DFT results

| compound | symmetry | system | theory | result | observed |
|---|---|---|---|---|---|
| Ca4Ir2TiPtN4 | Fmmm | - | PET-OMat-S (machine-learned potential) | lowest optical phonon at the zone centre (negative if imaginary) 45.86 cm⁻¹ | - |
| EuRh2 | Fd-3m | -2.4% biaxial strain parallel to (001) | r2SCAN | volume 17.9 Å³ per atom | unstrained EuRh2 (Fd-3m): volume 17.73 Å³/atom (diffraction) |